Crystal & Symmetry & Case & Method & Remark & Result & lab value \\
\hline
monoclinic Pb$_{7}$S$_{2}$Se$_{5}$ & C2/m & - & HSE & - & theoretical widest band gap in the vicinity of the Fermi level 0.804 eV; theoretical energy gap between occupied and unoccupied states 0.804 eV & - \\
LaSc3Zn4 & P4/mmm & - & r²SCAN & - & cell parameter a 4.869 Å; unit-cell parameter c 6.932 Å & - \\
(110) tetragonal Pt$_{5}$Ti$_{3}$ surface & P4/mmm & 11.7 Å film & r²SCAN+SOC & - & electronic density of states near the Fermi level (within about 0.2 eV) 0.638 states/eV per atom & - \\
hexagonal perovskite Nb$_{4}$Ba$_{5}$O$_{15}$ & - & hafnium incorporated on the niobium sublattice (3-fold site), 1 in 4 & DD-RSH-CAM & - & theoretical widest band gap in the vicinity of the Fermi level 3.007 eV; theoretical energy gap between occupied and unoccupied states 0.000 eV; total magnetic moment per cell 1 μB; highest spin moment of any atom 0.376 μB & undoped Nb4Ba5O15 (P-3m1): band gap = 3.59 eV (powder, UV-vis diffuse reflectance) \\
tetragonal GaP & P4$_{2}$/mnm & selenium incorporated on the phosphorus sublattice, 1 in 16 & r²SCAN & - & cell parameter a 6.690 Å; unit-cell parameter c 3.865 Å; avg. dopant–NN distance (4 neighbors) 2.540 Å; lattice volume change on a per-atom basis 1.352 % & - \\
4H hexagonal perovskite CrBaO$_{3}$ & - & - & GGA-PBEsol & not the ground state & cell parameter a 5.599 Å; unit-cell parameter c 9.157 Å & a = 5.666, c = 9.412 Å (4-layer polytype, 295 K, synchrotron powder X-ray diffraction) \\
hexagonal Y$_{5}$Ge$_{3}$ & P6$_{3}$/mcm & antimony incorporated on the germanium sublattice, 1 in 12 & r²SCAN & - & ΔE$_{sub}$ -0.4 eV & - \\
cubic ZrSr$_{6}$O$_{8}$ & Fm$\bar{3}$m & phosphorus incorporated on the oxygen sublattice (6-fold site), 12.5% P & DD-RSH-CAM & - & theoretical widest band gap in the vicinity of the Fermi level 2.520 eV; total magnetic moment per cell 1 μB; highest spin moment of any atom 0.360 μB & - \\